## CHfN3Ti3 in P4/mmm
HSE06 results
volume: 10 A^3/atom

## AsSc4Se3 in Cmmm, (001) in-plane biaxial strain of +2%
r2SCAN results
volume: 21 A^3/atom

## GaHf2Mn3 in R-3m, (0001) in-plane biaxial strain of -0.5%
r2SCAN results
volume: 14 A^3/atom

## NaAlHfPbO6 in R3
r²SCAN+rVV10 results
volume: 12 A^3/atom

## Y3Au2In in P4/mmm, -2% biaxial strain in the (100) plane
r2SCAN results
volume: 24 A^3/atom

## NbO6Pb2Sc in Amm2
PBEsol results
volume: 14 A^3/atom

## moganite (silica), (100) in-plane biaxial strain of -1.5%
PET-OMat-S (machine-learned potential) results
volume: 13 A^3/atom
observed: unstrained SiO2 (C2/c): volume = 12.67 Å³/atom (298 K, diffraction)

## Hf6Mo2Pd3W in Cmmm
r²SCAN+SOC results
volume: 18 A^3/atom

## Li2SnMg2Te4 in C2/m
r2SCAN results
volume: 31 A^3/atom

## Mg6O8Si in Fm-3m
PET-OMat-S (machine-learned potential) results
volume: 10 A^3/atom

## BiBr2Ca4P in P2/m
r2SCAN results
volume: 30 A^3/atom

## Co3Si in P63/mmc, -1.2% strain applied along the [0001] axis
r2SCAN results
volume: 10 A^3/atom